Calculated properties

According to SevenNet-0 (machine-learned potential), Co5Pd [R32] (-3% uniaxial strain along [1-100]) has an average volume per atom of 11.7 Å³/atom. At the GGA-PBE level, α-CrO4Sr2 [No. 139] shows a mass per unit volume of 5.252 g/cm^3, a mean nearest-neighbour (NN) spacing of 2.102 Å, an a-axis lattice constant of 3.806 Å, a c of 12.71 Å and a mean bond length between the Cr site and its 6 nearest neighbours of 1.933 Å. Measurements on it find a = 3.819, c = 12.505 Å (powder XRD).